platinum nickel silicide PtNi3Si4 (R3), ε_biax = -3% in the (0001) plane; PBEsol; mean atomic volume: 11.8 Å3/atom
Mn-Pd-Ag compound Mn2Pd3Ag3 (I4mm), +0.75% [001] uniaxial strain; SevenNet-l3i5 (machine-learned potential); mean atomic volume: 16.2 Å3/atom
titanium iron germanide TiFe6Ge6 (P6/mmm); PET-OMat-S (machine-learned potential); mean atomic volume: 13.5 Å3/atom [experimental value: volume 13.37 Å³/atom (diffraction)]
copper indium gallium oxide Cu2InGaO4 (Pnnm), ε_biax = +1% in the (100) plane; PET-OMat-S+D3(BJ) (machine-learned potential); mean atomic volume: 12.6 Å3/atom
hafnium zirconium titanium nitride Hf2Zr2TiN5 (R-3m); SCAN; mean atomic volume: 11.3 Å3/atom
B27 FeB, spin polarisation off; AM05; mean atomic volume: 7.6 Å3/atom [experimental value: FeB (Pnma): volume 8.23 Å³/atom (300 K, diffraction)]
CaCu5-type LaCo5, ε_biax = +2% in the (0001) plane; PBE; mean atomic volume: 14.8 Å3/atom [experimental value: unstrained LaCo5 (P6/mmm): volume 14.96 Å³/atom (diffraction)]
SiGe5 (P3m1); PBE; mean atomic volume: 23.2 Å3/atom
fluorite-type CoSi2 (Fm-3m), under 12 GPa pressure; PBE; mean atomic volume: 12.1 Å3/atom [experimental value: CoSi2 (Fm-3m) at ambient pressure: volume 12.87 Å³/atom (diffraction)]
hafnium niobium titanium oxide HfNbTi2O8 (Cmm2), -1% [100] uniaxial strain; MACE-MPA-0 (machine-learned potential); mean atomic volume: 11.7 Å3/atom
rocksalt VC (Fm-3m); rev-vdW-DF2; mean atomic volume: 8.9 Å3/atom [experimental value: volume 9.14 Å³/atom (diffraction)]
TaNbO5 (P1); MACE-MPA-0 (machine-learned potential); mean atomic volume: 14.5 Å3/atom
Ti3Ta2Cu5 (P3m1); PET-OMat-S (machine-learned potential); mean atomic volume: 15.1 Å3/atom
GaAl2 (I4/mmm); PBE; mean atomic volume: 17.0 Å3/atom
gold lead phosphide Au2PbP2 (Cmcm); PBE; mean atomic volume: 21.6 Å3/atom [experimental value: volume 20.64 Å³/atom (diffraction)]
magnesium zirconium osmium carbide MgZrOs2C4 (P4mm), ε_biax = +2% in the (110) plane; PBE; mean atomic volume: 12.5 Å3/atom